Simulation summary

Within r²SCAN+rVV10, ordered Mg0.4Cd0.6Se0.2Te0.8 (space group R3m) is found to have a volume of 32.7 Å³ per atom. L12 Pt3Sn (ε_biax = +0.5% in the (111) plane) was studied in rMS-RPBEl, where its density of states within about 0.2 eV of the Fermi level equals 0.312 states/eV per atom, its mean Fermi velocity equals 3.187 10⁵ m/s, its energy relative to the unstrained cell equals 0.785 meV/atom and its mean in-plane stress, positive in tension equals 1.630 GPa. Within rev-vdW-DF2, GaAl3N3Sb (space group P3m1) is found to have a density of states within about 0.2 eV of the Fermi level of 0.142 states/eV per atom. Mg2C3 (space group C2/m) (+3.6% uniaxial strain along [001], other dimensions held) was studied in DD-RSH-CAM, where its calculated band gap equals 2.41 eV. Ag2CdSnS4 (space group Pm) (+3% uniaxial strain along [100]) was studied in HSE12s, where its calculated band gap equals 0.55 eV. Within r2SCAN, NbW3 (space group P4/mmm) is found to have a density of states within about 0.2 eV of the Fermi level of 0.376 states/eV per atom, a mean Fermi velocity of 8.039 10⁵ m/s, a Drude plasma energy (mean over directions) of 7.258 eV, a Drude plasma energy (in the basal plane) of 7.276 eV, a Drude plasma energy (along c) of 7.222 eV and a resistivity times mean free path, ρλ (mean over directions) of 8.957 10⁻¹⁶ Ω m². CaLaNi2Si4 (space group Amm2) was studied in SevenNet-l3i5 (machine-learned potential) (remark: without LO-TO splitting), where its highest zone-center phonon equals 398 cm⁻¹. Mg5ZnO6 (space group R32) (+1% biaxial strain in the (0001) plane, other dimensions held) was studied in OFR2, where its calculated band gap equals 2.71 eV. Zr3HfSi4 (space group Pm) was studied in PBEsol, where its phonon-limited resistivity at 300 K equals 19.2 μΩ cm. Within PBEsol, Ba2MgSb2 (space group P-3m1) is found to have a density of 4.763 g/cm³, a mean distance to the nearest neighbour of 3.313 Å, a lattice constant a of 5.530 Å, a lattice constant c of 7.143 Å and a mean distance from the Mg site to its 12 nearest neighbours of 3.642 Å. BMgN2Na (space group I-4m2) was studied in ωB97X, where its calculated band gap equals 7.37 eV. tetragonal scheelite BiVO4 (space group I41/a) (+2% uniaxial strain along [001], other dimensions held) was studied in GW (G0W0 from r²SCAN), where its calculated smallest direct gap equals 3.599 eV. Within r2SCAN, ordered Ba0.5Sr0.5WO4 (space group I-4) is found to have a volume of 15.8 Å³ per atom. BiS2 (space group C2/c) was studied in HSE06, where its volume equals 25.1 Å³ per atom. Within r²SCAN+rVV10, YNi2B2C (space group I4/mmm) is found to have a density of states within about 0.2 eV of the Fermi level of 0.491 states/eV per atom. Experimentally, CdS (F-43m) has a volume of 24.81 Å³/atom (diffraction). zinc-blende CdS (space group F-43m) was studied in r2SCAN, where its volume equals 25.5 Å³ per atom.